Crystal	Space group	Case	Theory	Remark	Result	measured
Pt2PdSrO6	Cmmm, orthorhombic	-	r²SCAN	-	lowest zone-center optical phonon frequency (negative if imaginary) 109.6 1/cm	-
NaKCsP	P-3m1, trigonal	-	vdW-DF3-opt2	doubtful: it relaxed to a cell whose proportions differ from the given one's by over 8%	lowest zone-center optical phonon frequency (negative if imaginary) 46.52 1/cm	-
CuLiNaPS4	I-4, tetragonal	+1.6% isotropic strain within the (001) plane	GGA-PBEsol	-	lowest zone-center optical phonon frequency (negative if imaginary) 67.40 1/cm; average ε∞ 5.826; directionally averaged long-wavelength refractive index 2.414; ne − no -0.040	-
V5Ge	Cmmm, orthorhombic	-	HSE	-	lowest zone-center optical phonon frequency (negative if imaginary) 139.3 1/cm	-
PdCoSc2	P4/mmm, tetragonal	-	GGA-PBEsol	-	lowest zone-center optical phonon frequency (negative if imaginary) 122.0 1/cm	-
calcium trisulfide	Aea2, orthorhombic	-	HSE	-	lowest zone-center optical phonon frequency (negative if imaginary) -51.50 1/cm	-
delafossite CuAlO2	R-3m	-0.8% uniaxial strain along [11-20]	r2SCAN+D4	-	lowest zone-center optical phonon frequency (negative if imaginary) 156.4 1/cm; average ε∞ 5.292; directionally averaged long-wavelength refractive index 2.300	unstrained CuAlO2 (R-3m): electronic permittivity 5.1 (single crystal, in the basal plane, fit to refractive-index dispersion from interference fringes)
HfAs2O6F2	P-3m1	on the lattice of HfP2O6F2	HSE06+D3	-	lowest zone-center optical phonon frequency (negative if imaginary) -124.2 1/cm	-
SnMg4SiO8	I-4, tetragonal	-	rigid-ion Morse (force field)	-	lowest zone-center optical phonon frequency (negative if imaginary) 102.1 1/cm	-
2H-germanium	-	under +4.5% shear between [0001] and [11-20]	Tersoff (force field)	-	lowest zone-center optical phonon frequency (negative if imaginary) 107.5 1/cm	-
PtSr2H4	I4/mmm, tetragonal	-2% isotropic strain within the (001) plane	HSE	-	lowest zone-center optical phonon frequency (negative if imaginary) 86.22 1/cm	-
AlGa6ScN8	P-42m, tetragonal	-	PET-OMAD-S (machine-learned potential)	-	lowest zone-center optical phonon frequency (negative if imaginary) 132.1 1/cm; mean κ_lat (T = 300 K) 66.92 W m-1 K-1; basal-plane (⊥ c) lattice thermal conductivity at room temperature 71.42 W m-1 K-1; c-axis lattice thermal conductivity at room temperature 57.92 W m-1 K-1; mean phonon thermal conductivity κph at room temperature, excluding phonon-isotope scattering 70.97 W m-1 K-1	-
AuRb3Cl2	Immm, orthorhombic	-	GGA-PBEsol	-	lowest zone-center optical phonon frequency (negative if imaginary) 39.19 1/cm; average ε∞ 2.859; directionally averaged long-wavelength refractive index 1.691	-
SnNa2MgSSe3	Cm, monoclinic	-	GGA-PBEsol	-	lowest zone-center optical phonon frequency (negative if imaginary) 48.27 1/cm	-
In3MgSr2	Cm, monoclinic	-	GGA-PBEsol	-	lowest zone-center optical phonon frequency (negative if imaginary) 62.43 1/cm; electron-phonon mass enhancement parameter λ 0.334; electron mean free path (EMFP) at room temperature 6.656 nm	-
ZnMgS2	Pna21, orthorhombic	+0.5% isotropic strain within the (001) plane	r²SCAN	-	lowest zone-center optical phonon frequency (negative if imaginary) 75.80 1/cm; average ε∞ 4.483; directionally averaged long-wavelength refractive index 2.117	-
Zn2HgCdTe4	Amm2, orthorhombic	-	GGA-PBEsol	-	lowest zone-center optical phonon frequency (negative if imaginary) 23.82 1/cm; mean κ_lat (T = 300 K) 2.880 W m-1 K-1; mean phonon thermal conductivity κph at room temperature, excluding phonon-isotope scattering 2.914 W m-1 K-1	-
HgCd2S2Te	P3m1, trigonal	-	BEEF-vdW	-	lowest zone-center optical phonon frequency (negative if imaginary) 20.79 1/cm	-
Ir2Te	P63/mmc, hexagonal	-	GGA-PBEsol	-	lowest zone-center optical phonon frequency (negative if imaginary) 61.88 1/cm	-
PdSrP	I41md, tetragonal	-1.5% strain applied along the [100] axis	HSE	-	lowest zone-center optical phonon frequency (negative if imaginary) 95.12 1/cm	-
GaZn6Y2	P-3m1, trigonal	-	PET-MAD-S 1.6 (machine-learned potential)	-	lowest zone-center optical phonon frequency (negative if imaginary) 89.63 1/cm	-
GaAlN2	P4/mmm	-3% uniaxial strain along [100]	GGA-PBEsol	-	lowest zone-center optical phonon frequency (negative if imaginary) 230.6 1/cm; average ε∞ 6.373; mean κ_lat (T = 300 K) 27.50 W m-1 K-1; basal-plane (⊥ c) lattice thermal conductivity at room temperature 30.20 W m-1 K-1; c-axis lattice thermal conductivity at room temperature 22.10 W m-1 K-1; mean phonon thermal conductivity κph at room temperature, excluding phonon-isotope scattering 27.71 W m-1 K-1	Al0.5Ga0.5N (alloy, P63mc): electronic permittivity 4.4 (film, in the basal plane, infrared ellipsometry)
Ga2AuAgBa	Imm2, orthorhombic	-	PET-OMat-S (machine-learned potential)	-	lowest zone-center optical phonon frequency (negative if imaginary) 41.78 1/cm	-
calcium monotelluride	P63/mmc, hexagonal	-	GGA-PBEsol	-	lowest zone-center optical phonon frequency (negative if imaginary) 84.60 1/cm	-
MgHfIrZn	F-43m	-	GGA-PBEsol	-	lowest zone-center optical phonon frequency (negative if imaginary) 102.9 1/cm; electron-phonon mass enhancement parameter λ 0.504; electron mean free path (EMFP) at room temperature 4.030 nm	-
Ta2Si	I4/mcm	-	HISS	-	lowest zone-center optical phonon frequency (negative if imaginary) 106.8 1/cm	-
ScYN2	Cmmm, orthorhombic	-	GGA-PBEsol	-	lowest zone-center optical phonon frequency (negative if imaginary) -78.10 1/cm	-
MnCr2	Cmcm, orthorhombic	-0.8% isotropic strain within the (010) plane	MEAM (force field)	-	lowest zone-center optical phonon frequency (negative if imaginary) 98.94 1/cm	-
Ga2BiLaO6	R3, rhombohedral	-	CAM-B3LYP+SOC	-	lowest zone-center optical phonon frequency (negative if imaginary) 75.01 1/cm	-
AsGa3N4	R3m, rhombohedral	-	GGA-PBEsol	-	lowest zone-center optical phonon frequency (negative if imaginary) -67.60 1/cm	-
VNbP	P-62m, hexagonal	-	MACE-MPA-0 (machine-learned potential)	-	lowest zone-center optical phonon frequency (negative if imaginary) 152.6 1/cm	-
SnS2	R-3m	-	optB88-vdW	-	lowest zone-center optical phonon frequency (negative if imaginary) 180.9 1/cm	-